DFT results

rev-vdW-DF2 run on Au1 Cs2 F6 K1 [Fm-3m, #225] (remark: doubtful: a missing or small moment may come from starting with too little spin, or none) finished: density of states within about 0.2 eV of the Fermi level = 1.042 states/eV per atom
r2SCAN+SOC run on Y2C electride [R-3m], +4.5% shear strain between [11-20] and [1-100] finished: density of states within about 0.2 eV of the Fermi level = 0.754 states/eV per atom, mean Fermi velocity = 2.370 10⁵ m/s
r2SCAN run on P1 Pd1 Ru1 [F-43m, #216] finished: density of states within about 0.2 eV of the Fermi level = 0.388 states/eV per atom, mean Fermi velocity = 7.287 10⁵ m/s, Drude plasma energy (mean over directions) = 6.290 eV, resistivity times mean free path, ρλ (mean over directions) = 9.675 10⁻¹⁶ Ω m²
HISS run on Mo4 W5 [I4/mmm, #139], -3% biaxial strain in the (100) plane, other dimensions held finished: density of states within about 0.2 eV of the Fermi level = 0.324 states/eV per atom, energy relative to the unstrained cell = 75.20 meV/atom, mean in-plane stress, positive in tension = -27.46 GPa
r2SCAN run on Pd2 Si4 Ti1 V1 [P4/mmm, #123] finished: density of states within about 0.2 eV of the Fermi level = 0.600 states/eV per atom
r2SCAN run on ZrSnNi4 [F-43m], at 2.5 GPa finished: density of states within about 0.2 eV of the Fermi level = 0.871 states/eV per atom
r2SCAN run on Hg3 K6 O1 [C2/m, #12], at 1 GPa finished: density of states within about 0.2 eV of the Fermi level = 0.557 states/eV per atom
SOGGA run on ScHfAl [P4/nmm], on the lattice of ScHfSn finished: density of states within about 0.2 eV of the Fermi level = 0.928 states/eV per atom
LAK run on Al3 Ru1 Ta2 [R-3m, #166], on the lattice of Hf2RuAl3 finished: density of states within about 0.2 eV of the Fermi level = 0.697 states/eV per atom
WC run on Bi1 Hf3 [Pm-3n, #223] finished: density of states within about 0.2 eV of the Fermi level = 1.236 states/eV per atom
PBEsol run on YPb2 [Cmcm], +1.5% biaxial strain in the (100) plane (remark: doubtful) finished: density of states within about 0.2 eV of the Fermi level = 0.476 states/eV per atom
vdW-DF3-opt1 run on Hf1 N4 Nb1 Ru2 [P3m1, #156] finished: density of states within about 0.2 eV of the Fermi level = 0.441 states/eV per atom
LDA run on Ca1 Mn2 P2 [P-3m1, #164], +1.5% uniaxial strain along [0001], other dimensions held finished: density of states within about 0.2 eV of the Fermi level = 0.740 states/eV per atom, spin polarisation near the Fermi level = 10.71 %, largest spin moment on one atom = 2.006 μB [experimental value: Ca1 Mn2 P2 (P-3m1): ordered moment 4.2 μB (for Mn, give or take 0.5, at a low temperature, by neutron diffraction, on a single crystal)]
r2SCAN run on Al1 Nb2 [I4/mmm, #139], on the lattice of Nb2In finished: density of states within about 0.2 eV of the Fermi level = 0.922 states/eV per atom, mean Fermi velocity = 3.226 10⁵ m/s
HISS run on Au1 In1 Zr1 [P63/mmc, #194] finished: density of states within about 0.2 eV of the Fermi level = 0.255 states/eV per atom
r2SCAN run on Al2 Mg6 N1 [Fm-3m, #225], on the lattice of Mg6Ga2N finished: density of states within about 0.2 eV of the Fermi level = 0.405 states/eV per atom